Formula & Space group & System & experiment & Functional & Remark & Result \\
\hline
As4S3Te3 & Cm & (001) biaxial strain, ε = -1.2% & - & DFT-LDA & - & calculated band gap 0.71 eV \\
BiCa3Na3Sb2 & P-62m & - & - & SCAN+rVV10 & - & formation energy -0.84 eV/atom \\
ReS8WZr2 & Pmm2 & - & - & r2SCAN+D3(BJ) & - & formation energy -1.16 eV/atom \\
AlAs2Ga2P & P3m1 & - & - & GGA-PBEsol & - & hole mass (harmonic mean over directions) 0.161 m_e \\
InLa2Pd4Pt2 & C2/m & - & - & PET-OMat-S (machine-learned potential) & - & lowest optical phonon at the zone centre (negative if imaginary) 29.22 cm⁻¹ \\
SrMg4Ge3 & P4/mmm & - & - & LAK & - & density of states within about 0.2 eV of the Fermi level 0.083 states/eV per atom \\
CrTiZr & Imma & - & - & MACE-MPA-0 (machine-learned potential) & - & lowest optical phonon at the zone centre (negative if imaginary) 74.05 cm⁻¹ \\
In4Sb2SeSn & I-42m & - & - & MACE-MPA-0 (machine-learned potential) & without LO-TO splitting & highest zone-center phonon 179 cm-1 \\
Ga2U & P6/mmm & - & saturation moment per atom = 0.903 μB (hexagonal, single crystal, 4.2 K, easy direction) & DFT-LDA & doubtful: the cell's symmetry or starting geometry may have kept it from a lower structure & magnetic moment 0.55 μB/atom \\
In2Ga5P6Sb & R3m & - & - & r²SCAN & - & volume 22.9 Å³/atom \\
Co4MoNb5 & P4/mmm & - & - & r²SCAN & - & density of states within about 0.2 eV of the Fermi level 1.060 states/eV per atom \\
H5InNa2 & P4/mmm & - & - & DFT-LDA & doubtful: the cell is unstable against strain in DFT & elastic constant C11 40.11 GPa; elastic constant C12 -0.19 GPa; elastic constant C13 10.78 GPa; elastic constant C33 83.78 GPa; elastic constant C44 -13.23 GPa \\
Bi7SbTe12 & Pm & - & - & PET-OMAD-S+D3(BJ) (machine-learned potential) & - & bulk modulus 43 GPa \\
HfLaNO2 & Imma & pressurized to 2.5 GPa & HfLaNO2 (Pnma) at ambient pressure: band gap = 3.35 eV & vdW-DF-cx & - & calculated band gap 2.24 eV \\
PRuTa & Pnma & - & - & MS-PBEl & - & density of states within about 0.4 eV of the Fermi level 0.329 states/eV per atom \\
MgScGa6 & P4/mmm & - & - & r²SCAN & - & volume 17.3 Å³/atom \\
C10H10O2S2 & C2/c & - & - & HSE06+D3 & - & calculated smallest direct gap 4.784 eV; hole mass (harmonic mean over directions) 3.832 m_e \\
tetragonal strontium titanium trioxide & I4/mcm & (110) biaxial strain, ε = +0.75% & unstrained SrTiO3 (I4/mcm): volume = 11.84 Å³/atom (diffraction) & rigid-ion Morse (force field) & doubtful & volume 12.2 Å³/atom \\
Pd6Se & R-3m & +1% uniaxial strain along [1-100] & - & PET-OMat-S (machine-learned potential) & - & energy relative to the unstrained cell 0.024 meV/atom; uniaxial stress, positive in tension 0.035 GPa \\
Ba2LaO6Ta & R-3 & - & - & MACE-MPA-0 (machine-learned potential) & - & formation energy -3.25 eV/atom \\
Zr3TiS8 & P-43m & - & - & r2SCAN-L & doubtful & hole mass (harmonic mean over directions) 0.836 m_e \\
PdPtSn4 & P4/mmm & - & - & DFT-LDA & - & density of states within about 0.2 eV of the Fermi level 0.372 states/eV per atom \\
Y2CrNiGe4 & Amm2 & - & - & GGA-PBEsol & not the ground state & density of states within about 0.2 eV of the Fermi level 0.573 states/eV per atom; spin polarisation near the Fermi level -27.10 %; shear modulus (Hill average) 25.64 GPa; Young's modulus (Hill average) 70.67 GPa; largest spin moment on one atom 2.588 μB; Poisson's ratio (Hill average) 0.378 \\
AsGa5P2Sb2 & I-4m2 & - & - & PBEsol+D3 & - & volume 23.8 Å³/atom \\